Simulation summary

* ordered Zr0.5Ti0.5N (P4/mmm, No. 123), substitutional Hf on the Ti site, 1 in 8: PBEsol (remark: doubtful) ΔE_sub -0.4 eV
* ordered Mg0.5Cd0.5ClBr (Cm, No. 8), sheet, 3 layers: PBE+D3(BJ) (remark: doubtful) VBM depth below vacuum 7.2 eV
* ordered LiGa0.5Al0.5O2 (C2/m, No. 12): MACE-MPA-0 (machine-learned potential) bulk modulus B0 145 GPa
* Cu4TiS4 (I-42m), (001) surface, 15.7 Å film: PBEsol CBM depth below vacuum 4.7 eV
* GaNbO4 (Cmmm, No. 65), (010) facet, 6.7 Å film: PBEsol E_surf 0.2 J/m2
* α-SnSe (Pnma), sheet, 2 layers: HSE06 VBM depth below vacuum 4.7 eV; vs experiment: SnSe (orthorhombic (GeS-type, Pnma)): ionisation energy 4.92 eV ((100) face, XPS secondary cut-off)
* CdCl2, S substituting for Cl in a sheet, 1 in 24: PBEsol (remark: doubtful) CBM depth below vacuum 7.0 eV
* cuprite Cu2O, substitutional N on the O site, 25% N: r²SCAN lattice constant a 4.244 Å, average distance from the impurity site to the 4 nearest atoms 1.813 Å, relative change in mean atomic volume -0.888 %
* MnPtSb (F-43m, No. 216), (110) facet, 6.6 Å film: BLYP (remark: doubtful: it includes the strain energy of another functional's geometry) E_surf 0.6 J/m2
* CdSnTe3 (R3m, No. 160), (11-20) facet, 8.8 Å film: PBE VBM depth below vacuum 4.8 eV
* BaCuF4 (Cmc21): r²SCAN net magnetic moment μ 0.2 μ_B/atom
* Ge3O8Zr (Immm, No. 71), substitutional Nb on the Ge site (site 2 of 2), 1 in 6: SevenNet-l3i5+D3(BJ) (machine-learned potential) ΔE_sub -2.2 eV
* Sb2SeTe2 (R3m), sheet, 3 layers: PBE+D3(BJ) average nearest-neighbor distance ⟨dNN⟩ 2.948 Å, vertical distance between the top and bottom atoms 26.75 Å, mean layer spacing 9.757 Å
* Al3C3Zn (R3m, No. 160), neutral vacant C site (next to 3 Al and 3 Zn), 28-atom cell, from the pure elements: r²SCAN E_f -1.3 eV
* AgCaP (P-62m, No. 189): PBEsol D_calc 5.171 g/cm^3, average nearest-neighbor distance ⟨dNN⟩ 2.721 Å, lattice constant a 6.926 Å, c 4.149 Å, average nearest-neighbor distance around P (CN = 9) 2.814 Å; vs experiment: a = 7.045, c = 4.174 Å (powder, Guinier X-ray diffraction)
* AgAl (R-3m), (11-20) surface, 7.4 Å film: PBE average nearest-neighbor distance ⟨dNN⟩ 2.755 Å, distance between the top and bottom atomic planes of the slab 5.965 Å, smallest interatomic separation 2.701 Å
* Ir2NiSi6 (Immm, No. 71), (100) facet, 7.8 Å film: LDA average nearest-neighbor distance ⟨dNN⟩ 2.341 Å, distance between the top and bottom atomic planes of the slab 5.809 Å, smallest interatomic separation 2.299 Å
* cubic AlP, (110) facet, 3.9 Å film: MACE-MPA-0 (machine-learned potential) E_surf 0.8 J/m2
* AsBi4Sb3Se6Te6 (Pm, No. 6): PBE+D3(BJ) V/N 29 A^3/atom
* AlCdInS4 (R3m, No. 160), sheet, 1 layer: PBE+D3(BJ) formation enthalpy -0.7 eV per atom
* AlAs3GaIn (P3m1, No. 156), (11-20) facet, 8.3 Å film: HSE06 VBM depth below vacuum 5.5 eV
* ordered Si2.5Ge0.5C (P-42m, No. 111): PBEsol (remark: doubtful: the cell and its end members may not have kept one structure) formation energy referenced to the P-43m phases of Si5Ge3 and Si5C3 147.8 meV/atom
* güggenite (Cu2MgO3), (100) facet, 8.1 Å film: PW91 computed lowest direct bandgap 0.243 eV; vs experiment: bulk Cu2MgO3 (Pmmn): band gap 1.0 eV
* Mo6C5 (C2/m), (110) surface, 4.4 Å film: PBE D(E) averaged from about 0.2 eV below to about 0.2 eV above EF 0.817 states/eV per atom